Calculated properties

Ta4SiC2 (space group Cmcm, no. 63) by r2SCAN meta-GGA -> logarithmic mean energy of the phonons that couple in r2SCAN 18.0 meV, London penetration depth without defects in r2SCAN 79 nm, coherence length without defects in r2SCAN 437 nm, product of λ and the phonons' mean square energy in r2SCAN 474 meV²
HfNi2Si3 (space group I4/mmm, no. 139) by r2SCAN meta-GGA -> bulk modulus 178 GPa
Y4Ni3Zn (space group Pmm2, no. 25) by r2SCAN, Reuss's bound at 300 K -> Reuss bulk modulus at 300 K by r2SCAN 70.8 GPa
PbAl2Te4 (space group P4/nbm, no. 125) by r2SCAN+rVV10 -> density 5.72 g/cm³, energy above competing phases 15 meV/atom, cohesive energy 3.46 eV/atom
Ca2RuH6 (space group Fm-3m, no. 225) by r2SCAN meta-GGA -> volume 10 Å³/atom
Mn2CoAl2B2 (space group Cmmm), (061) surface by r2SCAN meta-GGA -> work function 4.7 eV
BaSn3O4(11-20) (space group P-62c, no. 190) by r2SCAN meta-GGA -> surface energy 0.5 J/m2
cubic CdF2 by rev-vdW-DF2 -> volume 13 Å³/atom; vs lab value: volume = 13.03 Å³/atom (diffraction)